With OFR2, we obtain for tetragonal CuPd₃ in I4/mmm a V/N of 13.9 Å^3/atom.
Calculations on orthorhombic HfGa₂ in Cmcm with r²SCAN yield a V/N of 17.7 Å^3/atom. In the lab, HfGa2 (I41/amd) shows a volume of 17.36 Å³/atom (diffraction).
Calculations on K2S in Fm-3m with PET-OMAD-S (machine-learned potential) yield a V/N of 32.9 Å^3/atom. In experiments on K2S (Fm-3m), the volume is 33.65 Å³/atom (diffraction).
With r2SCAN+SOC, we obtain for tetragonal Ag₂LiSbTe₄ in I-42m a V/N of 33.4 Å^3/atom.
Calculations on monoclinic In₃BN₂SbP in Cm with PET-OMAD-S (machine-learned potential) yield a V/N of 18.5 Å^3/atom.
With HSE, we obtain for rhombohedral Ge₅S₄Te in R-3m a V/N of 20.9 Å^3/atom.
With vdW-DF2, we obtain for cubic ZnO in F-43m a V/N of 13.0 Å^3/atom. Measurements on ZnO (P63mc) find a volume of 11.90 Å³/atom (298 K, diffraction).
With HSE, we obtain for Al3Rh3Ni2PdZn3 in Imm2 a V/N of 12.9 Å^3/atom.
With r²SCAN, we obtain for trigonal CdZn₅Se₃Te₃ in P3m1 a V/N of 26.6 Å^3/atom.
Calculations on tetragonal Mo₂Ni₄Al₃Ga₃ in I4/mmm with r2SCAN+rVV10 yield a V/N of 12.8 Å^3/atom.
With r2SCAN+rVV10, we obtain for orthorhombic V₅Cr in Cmmm a V/N of 12.8 Å^3/atom.
Calculations on tetragonal MnPt₈ in I4/mmm with r²SCAN yield a V/N of 15.1 Å^3/atom.
Calculations on monoclinic Cs₂BiSbN₂ in Cm with GGA-PBEsol yield a V/N of 36.1 Å^3/atom.
Calculations on rhombohedral InGa₃P₃As in R3m with r²SCAN yield a V/N of 22.2 Å^3/atom.
Calculations on B4 MgO with GGA-PBEsol yield a V/N of 11.8 Å^3/atom. In experiments on MgO (Fm-3m), the volume is 9.33 Å³/atom (diffraction).
With r2SCAN+D3(BJ), we obtain for 2H-WSe₂ in P6₃/mmc (uniaxial strain ε = -1% along [0001]) a V/N of 20.4 Å^3/atom. As measured, unstrained WSe2 (P63/mmc) has a volume of 20.15 Å³/atom (diffraction).